How well do first-principles methods describe Ce2Ni2In (P4/mbm)?

Lattice constant a. Experiment gives 7.53 Å (polycrystal, X-ray powder diffraction) and 7.499 Å (U3Si2 type). Calculations give 7.537 Å with GGA-PBE.

Lattice constant c. In the lab it is 3.722 Å (polycrystal, X-ray powder diffraction). Calculations give 3.655 Å with GGA-PBE.